With DFT (PBEsol), we obtain for the (1 0 0) MgGeO3 surface [C2/m] (18.5 Å thick film) an electron affinity of 5.1 eV. Calculations on the (0 0 1) Sr2CuO3 surface [Immm] (12.5 Å thick film) with SevenNet-l3i5 (machine-learned potential) yield a surface energy of 0.6 J/m2. With DFT (PBE), we obtain for the neutral point defect Vac_C in V3CN2 [P-3m1] (24-atom simulation cell, with respect to the elemental phases) a defect formation energy of 0.0 eV. Calculations on PdNiGe2 [Pmn2_1] with DFT (PBE) yield a density of states within about 0.4 eV of the Fermi level of 0.309 states/eV per atom. With DFT (r2SCAN), we obtain for the neutral point defect V_N (site 4 of 4) in ordered W0.125Mo0.875N [Pmm2] (32 atoms/cell) a density of states within about 0.4 eV of the Fermi level of 0.393 states/eV per atom. Calculations on CsBa2AsBr2 [Amm2] with HSE06@PBE yield a computed band gap of 1.7 eV. When Cd0.25Zn0.75S (alloy, P63mc) is measured, the band gap is 3.2 eV (film, optical absorption). Calculations on the neutral point defect V_S (site 2 of 4) in ordered Cd0.25Zn0.75S [P3m1] (32 atoms/cell) with AM05+U yield a computed widest gap near the Fermi level of 1.491 eV and a computed gap between filled and empty levels of 1.491 eV. Calculations on ordered Ga0.8Al0.2Sb [Imm2] with optB88-vdW yield a volume of 31 Å³/atom. With PBEsol+D3, we obtain for ordered Al1.5In0.5O3 [R3] a mean electron mass of 0.36 m_e. In the lab, GeS0.25Se0.75 (alloy, Pnma) shows a band gap of 1.27 eV (nanostructure, diffuse reflectance). With HSEsol, we obtain for the point defect Al_Ge (site 4 of 4) in ordered GeS0.25Se0.75 [Pm] (6.25% Al doping) a computed widest gap near the Fermi level of 0.527 eV, a computed gap between filled and empty levels of 0.527 eV, a net spin moment of the cell of 1 μB and a largest spin moment on one atom of 0.165 μB. Calculations on the neutral point defect Si_i in FePtSi4 [R-3m] (24-atom simulation cell, with respect to the elemental phases) with DFT (PBEsol) yield a defect formation energy of 2.2 eV. With DFT (r2SCAN), we obtain for Pd3Sb2Se2 [C2/m] a density of states within about 0.4 eV of the Fermi level of 0.314 states/eV per atom. Measurements on ZnS (P63mc) find a band gap of 3.85 eV (4H). Calculations on 4H-ZnS with WC yield a computed widest gap near the Fermi level of 1.893 eV and a computed gap between filled and empty levels of 1.893 eV. Calculations on the neutral point defect As_P (site 1 of 4) in In4GaP4As [Cm] (30-atom simulation cell, with respect to the elemental phases) with LAK (remark: doubtful: it includes the strain energy of another functional's geometry) yield a defect formation energy of 0.1 eV. Calculations on the (0 1 0) InGaAlP3 surface [Imm2] (9.9 Å thick film) with DFT (r2SCAN) yield an ionization energy of 5.6 eV. With DFT-LDA, we obtain for a sheet of monoclinic InSe [C2/m] (4 layers) an ionization energy of 5.6 eV. With DFT (PBEsol), we obtain for the (1 0 0) body-centered tetragonal ZnO surface (11.0 Å thick film) a surface energy of 0.7 J/m2. With DFT (PBEsol), we obtain for a (001)-oriented film of NaAsF6 (thickness: approx. 8 Å, indexing: ordered cell, substitution: H for outermost F) an electron affinity of 2.6 eV. With DFT (r2SCAN), we obtain for the point defect Ge_C (site 2 of 2) in SnC3O8 [C2] (1 of 6 replaced) (remark: doubtful: it includes the strain energy of another functional's geometry) a substitution energy of -2.7 eV. With WC, we obtain for the (11-20) AlBAsSb surface [R3m] (5.8 Å thick film) an electron affinity of 4.0 eV. Calculations on the (11-20) Ga2NP surface [P3m1] (5.3 Å thick film) with DFT (PBEsol) yield a surface energy of 0.7 J/m2. Calculations on the neutral point defect Te_i in trigonal Te (27-atom simulation cell, with respect to the elemental phases) with DFT-LDA (remark: doubtful: it includes the strain energy of another functional's geometry) yield a defect formation energy of 1.8 eV. Calculations on the (1 1 0) ordered Mg0.5Cd0.5Se surface [I-42d] (6.4 Å thick film) with DFT (PBEsol) yield a surface energy of 0.4 J/m2. When CuI (F-43m) is measured, the band gap is 2.95 eV. Calculations on CuI [P3m1] with hybrid DFT (HSE06) yield a computed widest gap near the Fermi level of 2.877 eV and a computed gap between filled and empty levels of 2.877 eV. With rev-vdW-DF2, we obtain for SnPtS4 [P2/m] a lowest optical phonon at the zone centre (negative if imaginary) of 100.2 cm⁻¹. With PET-MAD-S 1.6 (machine-learned potential), we obtain for CdZn2SeTe2 [P3m1] a volume of 29 Å³/atom. With DFT (PBEsol), we obtain for the (110) surface of chalcopyrite AgGaSe2 [I-42d] (6.3 Å film) an ionization energy of 5.8 eV. Calculations on TiTaO4 [I41md] with DFT (r2SCAN) yield a net moment of 0.2 μB/atom. Calculations on the (1 1 0) beta-SiC surface (film thickness: 9.2 Å, termination: H) with PBE0@PBE yield an ionization energy of 6.1 eV. Calculations on the point defect Cl_N in rock-salt TiN (1 of 16 replaced) with AM05 (remark: doubtful: the k-mesh, or the interpolation on it, may be too coarse) yield a density of states within about 0.4 eV of the Fermi level of 0.399 states/eV per atom. With DFT (PBE), we obtain for Hf4TeSe6S [P3m1] (remark: doubtful: it includes the strain energy of another functional's geometry) an energy of mixing from Hf2Se3S and Hf2TeSe3 in the P-3m1 structure of -2.588 meV/atom. Calculations on TiSiC2 [P3m1] with LAK yield a computed widest gap near the Fermi level of 1.106 eV and a computed gap between filled and empty levels of 1.106 eV.